formula  space group  case  functional  calculated bandgap [eV]  experiment
RbNaCa₂AsSb  P4mm  -  QSGW  2.2  -
SrAs₂Se₃S  P1  -  evGW0@r2SCAN  2.2  -
TiNbRu₂  P4/mmm  +2.4% shear strain between [100] and [001]  PBEsol  0.0  -
1T-HfSe₂  -  -  PBE0  2.0  band gap = 1.1 eV